Calculated properties

PBEsol gives AlB3As4 (No. 160) (at 5 GPa) a volume of 14.9 Å³/atom.
PET-OMAD-S (machine-learned potential) predicts that TaZrN2 (Pmc21) has a volume of 13.9 Å³/atom.
r2SCAN predicts that Sn2Pb2SSe2Te (Pmm2) has a volume of 30.0 Å³/atom.
HSE06 gives Ga3ZnLa (No. 107) a volume of 20.1 Å³/atom.
PET-OMat-S+D3(BJ) (machine-learned potential) predicts that ordered Sn0.875Ge0.125AsSe (No. 3) (at 4 GPa) has a volume of 24.9 Å³/atom.
PET-OMAD-S (machine-learned potential) predicts that B4AsP3 (No. 8) has a volume of 12.1 Å³/atom.
r2SCAN predicts that LuZn2In (Fm-3m) has a volume of 19.0 Å³/atom.
r2SCAN+rVV10 predicts that RuTeF (No. 156) has a volume of 18.4 Å³/atom.
HSE06+D3(BJ) gives ordered Zr0.5Ti0.5SeS2 (No. 6) a volume of 19.4 Å³/atom.
HISS gives SbNbO4 (Cmc21) a volume of 13.7 Å³/atom. As measured, SbNbO4 (Pna21) has a volume of 13.47 Å³/atom (diffraction).
BEEF-vdW gives SnPtZr (No. 216) (-3% uniaxial strain along [001]) a volume of 22.0 Å³/atom.
PET-OMat-S (machine-learned potential) predicts that PdNi2Ir3Sc6 (No. 65) has a volume of 16.8 Å³/atom.
GAM gives YV2Ga2 (I4/mmm) (at 20 GPa) a volume of 15.4 Å³/atom.
LC-ωPBE predicts that Li3YAs2 (P-3m1) has a volume of 17.0 Å³/atom.
MACE-MPA-0 (machine-learned potential) gives AgScSeTe (No. 166) (at 1.5 GPa) a volume of 24.7 Å³/atom.
optPBE-vdW gives Cd3Mg2Ca (No. 123) a volume of 23.7 Å³/atom.
r2SCAN predicts that AgLaSb2 (No. 129) has a volume of 26.9 Å³/atom.
LDA gives NiSi2P3 (No. 44) (+3% uniaxial strain along [100]) a volume of 16.8 Å³/atom.
vdW-DF-cx predicts that InAg2Ca (No. 123) has a volume of 21.8 Å³/atom.
PBEsol gives Al4NAs3 (No. 25) a volume of 18.9 Å³/atom.
r2SCAN gives GaPdV (No. 189) a volume of 14.7 Å³/atom.
MACE-MPA-0 (machine-learned potential) predicts that AgK5O2Te (No. 123) has a volume of 31.0 Å³/atom.
optPBE-vdW predicts that Cr2MnMo6W3 (No. 44) has a volume of 14.9 Å³/atom.
PBEsol gives Rb3LuCl6 (R-3) a volume of 33.8 Å³/atom.
PBEsol gives K2ZnO2 (I4/mmm) a volume of 19.6 Å³/atom.
MACE-MPA-0 (machine-learned potential) predicts that CaO2 (calcium peroxide) (No. 15) has a volume of 12.9 Å³/atom.
PBEsol predicts that ordered Hf2Zr0.5Ti0.5Sn (No. 139) has a volume of 20.5 Å³/atom.
MACE-MPA-0 (machine-learned potential) predicts that PtNiTa10 (No. 12) has a volume of 17.4 Å³/atom.
HSE06 predicts that ZrLaBa2O6 (No. 12) (-2.4% uniaxial strain along [010]) has a volume of 16.6 Å³/atom.
HSE06 gives Pb2SiO4 (I4/mmm) a volume of 13.2 Å³/atom. Measurements on Pb2SiO4 (C2) find a volume of 16.01 Å³/atom (diffraction).
BEEF-vdW gives AlGa5N3P3 (Cm) a volume of 16.2 Å³/atom.
PBEsol predicts that alpha-lithium iodate (at 5 GPa) has a volume of 11.6 Å³/atom. Experimentally, LiIO3 (P63) at ambient pressure has a volume of 13.44 Å³/atom (diffraction).